IrCuAl4 in P4/mmm by PET-OMat-S (machine-learned potential) → atomic volume 17.0 Å3/atom
Mn2 S2 Tl1 in No. 139 by PET-OMat-S (machine-learned potential) (remark: doubtful: it relaxed to a cell whose proportions differ from the given one's by over 8%) → atomic volume 19.0 Å3/atom
beta-Si3N4 in No. 176, (0001) plane strained biaxially by +0.5% by PBEsol+D3(BJ) → atomic volume 10.5 Å3/atom [measured: unstrained Si3N4 (P63/m): volume = 10.39 Å³/atom (200 K, diffraction)]
O4 Ru1 Ta1 in No. 14 by MACE-MPA-0 (machine-learned potential) → atomic volume 10.6 Å3/atom